Calculated properties

| Formula | Space group | Case | Method | Remark | Result | experiment |
|---|---|---|---|---|---|---|
| rutile SnO$_{2}$ | P4$_{2}$/mnm | - | SCAN | - | volume 12.0 A^3/atom | volume = 11.92 Å³/atom (diffraction) |
| Si$_{3}$Ge$_{3}$N$_{8}$ | R3 | +1.5% uniaxial strain along [0001] | DFT-PBEsol | - | calculated lowest direct band-gap energy E$_{dir}$ 2.885 eV | - |
| Al$_{4}$PN$_{3}$ | P$\bar{4}$3m | on the lattice of Ga4PN3 | PBE0 | doubtful: the step to a band edge, which was taken from another method's bands, may not hold here | calculated lowest direct band-gap energy E$_{dir}$ 1.373 eV | - |
| Ag3SI | R3 | - | PET-OMAD-S+D3(BJ) (machine-learned potential) | - | formation energy -0.16 eV/atom | - |
| γ-Si$_{3}$N$_{4}$ | - | at 6 GPa | DFT-r2SCAN | - | calculated lowest direct band-gap energy E$_{dir}$ 4.103 eV | Si3N4 (cubic spinel, Fd-3m) at ambient pressure: band gap = 4.8 eV (powder, soft X-ray absorption and emission spectroscopy) |
| HfZr$_{4}$V$_{2}$N$_{7}$ | Cm | -1% biaxial strain in the (001) plane | DFT-PBEsol | - | volume 10.7 A^3/atom | - |
| InAl$_{3}$N$_{4}$ | Cm | +1% uniaxial strain along [001], other dimensions held | PBE+D3(BJ) | doubtful | hole effective mass (harmonic mean over directions) 0.784 m_e | - |
| Sr4Cr2InO9 | Fmm2 | - | PBE+U | - | volume 13.9 A^3/atom | - |
| LaAgSb$_{2}$ | P4/nmm | - | DFT-PBE | - | calculated electronic band gap 0.00 eV | band gap = 0 eV (a metal, no gap) |
| ScNbO$_{4}$ | P$\bar{4}$m2 | on the lattice of YNbO4 | DFT-PBE | - | hole effective mass (harmonic mean over directions) 1.777 m_e | - |
| PrMn$_{2}$Ge$_{2}$C | P4/mmm | - | DFT-PBE | - | average DOS within approximately ±0.2 eV of the Fermi level 1.599 states/eV per atom; spin polarization ratio near the Fermi energy 59.00 %; highest spin magnetic moment among all atomic sites 1.888 μ_B | - |
| beta-SnF$_{2}$ | P2$_{1}$2$_{1}$2$_{1}$ | - | DFT-PBEsol | - | lowest optical phonon frequency at Γ (imaginary shown as negative) 35.65 1/cm; average high-frequency dielectric constant 3.657; long-wavelength refractive index n$_{∞}$ averaged over polarisation directions 1.912 | - |
| LuEuGa$_{2}$ | Pbcm | - | PBE+U | - | volume 23.9 A^3/atom | - |
| Mg$_{3}$FePt$_{2}$ | Fd$\bar{3}$m | - | DFT-PBE | - | lattice parameter along the a axis 11.84 Å | - |
| NaLiSn4O6 | P-3m1 | - | DFT-PBE | doubtful | cell length c 20.39 Å | - |
| RuCoSi2 | P4/mmm | - | DFT-PBEsol | - | volume 11.4 A^3/atom | - |
| In2PAs | P3m1 | - | DFT-r2SCAN | - | Θ$_{D}$ (elastic) 273.0 K | - |
| Ta2NbC3 | I4/mmm | +4.5% shear strain between [100] and [001] | DFT-PBEsol | - | average DOS within approximately ±0.2 eV of the Fermi level 0.278 states/eV per atom; strain energy 13.13 meV per atom; shear component of the stress tensor 8.408 GPa | - |
| Al3P2As | P3m1 | -0.75% uniaxial strain along [0001] | GFN1-xTB (tight binding) | - | strain energy 0.432 meV per atom; uniaxial stress σ (positive in tension) -0.862 GPa | - |
| Be$_{3}$CdO$_{4}$ | I$\bar{4}$2m | on the lattice of Be3ZnO4 | r2SCAN+rVV10 | - | calculated lowest direct band-gap energy E$_{dir}$ 4.072 eV | - |
| K$_{4}$Au$_{6}$S$_{5}$ | P31m | - | PET-OMat-S (machine-learned potential) | - | stiffness matrix element C44 3.37 GPa; polycrystalline Poisson's ratio ν (Hill average) 0.387; polycrystalline longitudinal elastic wave velocity v$_{l}$ 1.409 km/s; transverse acoustic velocity v$_{T}$ in polycrystalline form 0.604 km/s; Θ$_{D}$ (elastic) 65.16 K | - |
| GaAl$_{2}$BAs$_{4}$ | Cm | +0.8% uniaxial strain along [100] | DFT-PBEsol | doubtful: the gap is so narrow that the bands may be inverted | electron effective mass 0.20 m_e | - |
| AgCuS | Cmcm | +3% biaxial strain in the (001) plane, other dimensions held | DFT-PBEsol | doubtful: it relaxed to a cell whose proportions differ from the given one's by over 8% | strain energy 17.28 meV per atom; average in-plane normal stress (+ tensile, − compressive) 4.980 GPa | - |
| WMo$_{4}$ | I4/m | +1% biaxial strain in the (100) plane | DFT-PBE | - | average DOS within approximately ±0.2 eV of the Fermi level 0.571 states/eV per atom | - |
| Sc2GaN3 | P-3m1 | +1% biaxial strain in the (0001) plane, other dimensions held | DFT-PBEsol | - | static k value 50.3 | - |
| Ga$_{8}$P$_{3}$As$_{5}$ | R3m | - | RPBE | - | volume 23.9 A^3/atom | - |
| CoPdNi2 | Pmm2 | - | PET-OMat-S (machine-learned potential) | - | volume 12.1 A^3/atom | - |
| Ag3AsS3 | R3c | - | DFT-PBEsol | - | volume 20.5 A^3/atom | volume = 20.83 Å³/atom (35 K, diffraction) |
| Ni9B2Si4 | I-42m | - | DFT-PBE | - | highest spin magnetic moment among all atomic sites 0.000 μ_B | - |
| Ba$_{3}$Lu$_{2}$S$_{6}$ | I4/mmm | - | PET-OMAD-S (machine-learned potential) | - | bulk modulus 49 GPa | - |
| SrCa$_{3}$F$_{8}$ | Pm$\bar{3}$m | +3% uniaxial strain along [111], other dimensions held | MACE-MPA-0 (machine-learned potential) | - | strain energy 4.149 meV per atom; uniaxial stress σ (positive in tension) 2.877 GPa | - |
| PbSnTe$_{2}$ | Pmm2 | - | DFT-PBE | without LO-TO splitting | highest phonon wavenumber at q = 0 (without LO–TO splitting) 76 1/cm | Pb0.5Sn0.5Te (alloy, cubic rocksalt, Fm-3m): highest zone-centre phonon = 29.04 cm⁻¹ (5 K, inelastic neutron scattering) |